Simulation summary

monoclinic BaCaSnF$_{8}$ [Cm, monoclinic] by PET-MAD-S 1.6 (machine-learned potential) → shear modulus (Hill average) 15.91 GPa, Young's modulus (Hill average) 43.51 GPa, highest zone-centre vibration of the computed cell 603.6 cm⁻¹, energy of mixing from Ca2SnF8 and Ba2SnF8 in the C2/m structure 18.71 meV/atom, Poisson's ratio (Hill average) 0.367, longitudinal speed of sound in a polycrystal 4.233 km/s
YVO4 [I41/amd], -1.5% biaxial strain in the (001) plane by DFT-PBEsol → static dielectric constant 11.6 [experimental value: unstrained YVO4 (I41/amd): static permittivity = 9.9 (polycrystal, microwave dielectric measurement)]
trigonal La$_{2}$CN$_{2}$O$_{2}$ [P$\bar{3}$m1, trigonal] by DFT-PBEsol → lowest optical phonon at the zone centre (negative if imaginary) 90.64 cm⁻¹, mean lattice thermal conductivity at 300 K 8.573 W/(m K), lattice thermal conductivity across the c axis at 300 K 10.38 W/(m K), lattice thermal conductivity along the c axis at 300 K 4.952 W/(m K), mean lattice thermal conductivity at 300 K with a single isotope of each element 8.573 W/(m K)
h-BN [P6$_{3}$/mmc, hexagonal], +0.75% uniaxial deformation along [1$\bar{1}$00] by DFT (LDA) (remark: without LO-TO splitting) → highest zone-center phonon 1380 cm-1 [experimental value: unstrained BN (hexagonal, AA' stacking, P63/mmc): highest zone-centre phonon = 1367 cm⁻¹ (infrared spectroscopy)]
monoclinic Ta$_{5}$Ru [C2/m, monoclinic] by DFT (r2SCAN) → lowest optical phonon at the zone centre (negative if imaginary) 120.0 cm⁻¹
Ca2La4CoNi3 [Cm] by DFT (r2SCAN) → lattice constant a 8.124 Å, lattice constant b 7.750 Å, lattice constant c 8.671 Å, density 5.448 g/cm³, mean distance to the nearest neighbour 2.860 Å, β of the conventional cell 103.5 °
tetragonal La$_{5}$YAu$_{4}$Li$_{2}$ [I4mm, tetragonal] by MACE-MPA-0 (machine-learned potential) → formation energy -0.51 eV/atom
tetradymite (Bi2Te2S) [R-3m], -3% uniaxial strain along [11-20], other dimensions held by DD-r2SCANH+SOC → calculated band gap 0.31 eV [experimental value: unstrained Bi2Te2S (R-3m): band gap = 0.22 eV (polycrystal, from the Seebeck coefficient against temperature)]